{"compound": "L12 Fe3Pt", "space_group": "Pm-3m, no. 221", "system": "under biaxial strain of +2.4% in the (110) plane", "method": "MEAM (force field)", "remark": "without LO-TO splitting", "highest phonon wavenumber at q = 0 (without LO–TO splitting) [cm^-1]": 229}
{"compound": "trigonal FrRbAg2Te2", "space_group": "P-3m1, no. 164", "system": "P = 3 GPa", "method": "DFT-HSE06", "remark": "without LO-TO splitting", "highest phonon wavenumber at q = 0 (without LO–TO splitting) [cm^-1]": 151}
{"compound": "hexagonal V4ZnC2P", "space_group": "P-6m2, no. 187", "method": "DFT-PBEsol", "remark": "without LO-TO splitting", "highest phonon wavenumber at q = 0 (without LO–TO splitting) [cm^-1]": 700}
{"compound": "cubic C", "space_group": "Fd-3m, no. 227", "method": "DFT-r2SCAN", "remark": "without LO-TO splitting", "highest phonon wavenumber at q = 0 (without LO–TO splitting) [cm^-1]": 1323, "experimental value": "highest zone-centre phonon 1332 cm⁻¹ (diamond, single crystal, Raman)"}
{"compound": "layered perovskite Sr2VO4", "system": "under biaxial strain of +3% in the (001) plane", "method": "DFT-r2SCAN", "remark": "doubtful; without LO-TO splitting", "highest phonon wavenumber at q = 0 (without LO–TO splitting) [cm^-1]": 503, "experimental value": "unstrained Sr2VO4 (I4/mmm): highest zone-centre phonon 605 cm⁻¹ (polycrystal, 280 K, Lorentz fit to infrared reflectivity)"}
{"compound": "rhombohedral Ga2Al5N7", "space_group": "R3m, no. 160", "method": "PET-OMat-S+D3(BJ) (machine-learned potential)", "remark": "without LO-TO splitting", "highest phonon wavenumber at q = 0 (without LO–TO splitting) [cm^-1]": 822}
{"compound": "rhombohedral Ca2BiI", "space_group": "R-3m, no. 166", "method": "DFT-PBEsol", "remark": "without LO-TO splitting", "highest phonon wavenumber at q = 0 (without LO–TO splitting) [cm^-1]": 196}
{"compound": "monoclinic MgCu2GeTe3Se", "space_group": "Cm, no. 8", "method": "DFT-r2SCAN", "remark": "without LO-TO splitting", "highest phonon wavenumber at q = 0 (without LO–TO splitting) [cm^-1]": 274}
{"compound": "tetragonal HfTaInAl", "space_group": "P4mm, no. 99", "method": "PET-OMat-S (machine-learned potential)", "remark": "without LO-TO splitting", "highest phonon wavenumber at q = 0 (without LO–TO splitting) [cm^-1]": 322}
{"compound": "Sr2Al3Ge", "space_group": "Pmm2", "method": "PET-OMat-S (machine-learned potential)", "remark": "without LO-TO splitting", "highest phonon wavenumber at q = 0 (without LO–TO splitting) [cm^-1]": 392}
{"compound": "orthorhombic In2AlBP4", "space_group": "Amm2, no. 38", "method": "DFT-PBEsol", "remark": "without LO-TO splitting", "highest phonon wavenumber at q = 0 (without LO–TO splitting) [cm^-1]": 595}
{"compound": "Mg2BrI3", "space_group": "Pm", "system": "+3% uniaxial strain along [010], other dimensions held", "method": "r2SCAN+D3(BJ)", "remark": "without LO-TO splitting", "highest phonon wavenumber at q = 0 (without LO–TO splitting) [cm^-1]": 266}
{"compound": "monoclinic AgZnAlS3", "space_group": "Cm, no. 8", "method": "DFT-PBEsol", "remark": "without LO-TO splitting", "highest phonon wavenumber at q = 0 (without LO–TO splitting) [cm^-1]": 471}
{"compound": "tetragonal HfTe", "space_group": "I41md, no. 109", "method": "rev-vdW-DF2", "remark": "without LO-TO splitting", "highest phonon wavenumber at q = 0 (without LO–TO splitting) [cm^-1]": 185}
{"compound": "cubic Ni2In", "space_group": "Fd-3m, no. 227", "system": "with the lattice vectors of Cu2In", "method": "DFT-r2SCAN", "remark": "without LO-TO splitting", "highest phonon wavenumber at q = 0 (without LO–TO splitting) [cm^-1]": 272}
{"compound": "orthorhombic Li4CuNCl2", "space_group": "Immm, no. 71", "method": "DFT-PBEsol", "remark": "without LO-TO splitting", "highest phonon wavenumber at q = 0 (without LO–TO splitting) [cm^-1]": 816}
{"compound": "hexagonal ZrNiSi", "space_group": "P-62m, no. 189", "method": "DFT-PBEsol", "remark": "without LO-TO splitting", "highest phonon wavenumber at q = 0 (without LO–TO splitting) [cm^-1]": 427}
{"compound": "monoclinic Ge3SnC4", "space_group": "Pm, no. 6", "method": "PET-OMAD-S (machine-learned potential)", "remark": "without LO-TO splitting", "highest phonon wavenumber at q = 0 (without LO–TO splitting) [cm^-1]": 1128}
{"compound": "tetragonal KN3", "space_group": "I4/mcm, no. 140", "method": "DFT-r2SCAN", "remark": "without LO-TO splitting", "highest phonon wavenumber at q = 0 (without LO–TO splitting) [cm^-1]": 2108, "experimental value": "highest zone-centre phonon 2030 cm⁻¹ (powder, IR spectroscopy)"}
{"compound": "wurtzite CdTe", "space_group": "P63mc", "method": "DFT-r2SCAN", "remark": "without LO-TO splitting", "highest phonon wavenumber at q = 0 (without LO–TO splitting) [cm^-1]": 142, "experimental value": "CdTe (F-43m): highest zone-centre phonon 141 cm⁻¹ (Raman scattering)"}
{"compound": "monoclinic SrBiS2Cl", "space_group": "C2/m, no. 12", "method": "SevenNet-l3i5 (machine-learned potential)", "remark": "without LO-TO splitting", "highest phonon wavenumber at q = 0 (without LO–TO splitting) [cm^-1]": 280}
{"compound": "rhombohedral Hg4Mg3Se2Te5", "space_group": "R3m, no. 160", "method": "PET-OMat-S (machine-learned potential)", "remark": "without LO-TO splitting", "highest phonon wavenumber at q = 0 (without LO–TO splitting) [cm^-1]": 280}
{"compound": "monoclinic Bi2Si2O7", "space_group": "C2/m, no. 12", "method": "optB88-vdW", "remark": "without LO-TO splitting", "highest phonon wavenumber at q = 0 (without LO–TO splitting) [cm^-1]": 973}
{"compound": "tetragonal Y4Au3Li", "space_group": "P4/mmm, no. 123", "method": "DFT-r2SCAN", "remark": "without LO-TO splitting", "highest phonon wavenumber at q = 0 (without LO–TO splitting) [cm^-1]": 326}
{"compound": "SrMgZnGa2", "space_group": "I-4m2", "system": "+0.75% biaxial strain in the (110) plane", "method": "HISS", "remark": "without LO-TO splitting", "highest phonon wavenumber at q = 0 (without LO–TO splitting) [cm^-1]": 238}
{"compound": "rhombohedral Cd2YBiO6", "space_group": "R3, no. 146", "method": "PET-OMat-S (machine-learned potential)", "remark": "without LO-TO splitting", "highest phonon wavenumber at q = 0 (without LO–TO splitting) [cm^-1]": 594}
{"compound": "rhombohedral CaAl2B2O7", "space_group": "R32, no. 155", "system": "P = 2 GPa", "method": "DFT-PBEsol", "remark": "without LO-TO splitting", "highest phonon wavenumber at q = 0 (without LO–TO splitting) [cm^-1]": 1287}
{"compound": "Fe2Ga3", "space_group": "P-3m1", "method": "DFT-r2SCAN", "remark": "without LO-TO splitting", "highest phonon wavenumber at q = 0 (without LO–TO splitting) [cm^-1]": 294}
{"compound": "Au5InP", "space_group": "P4/mmm", "method": "PET-OMat-S (machine-learned potential)", "remark": "without LO-TO splitting", "highest phonon wavenumber at q = 0 (without LO–TO splitting) [cm^-1]": 177}
{"compound": "sodalite-type MgO", "method": "DFT-PBEsol", "remark": "without LO-TO splitting", "highest phonon wavenumber at q = 0 (without LO–TO splitting) [cm^-1]": 686, "experimental value": "MgO (rocksalt, Fm-3m): highest zone-centre phonon 396.5 cm⁻¹ (single crystal, 295 K, infrared reflectance)"}
{"compound": "cubic Nb2WMo", "space_group": "Fm-3m, no. 225", "method": "DFT-PBEsol", "remark": "without LO-TO splitting", "highest phonon wavenumber at q = 0 (without LO–TO splitting) [cm^-1]": 249}
{"compound": "ScNb3Zr2", "space_group": "P-62m", "system": "on the lattice of ScHf3Zr2", "method": "DFT-r2SCAN", "remark": "without LO-TO splitting", "highest phonon wavenumber at q = 0 (without LO–TO splitting) [cm^-1]": 211}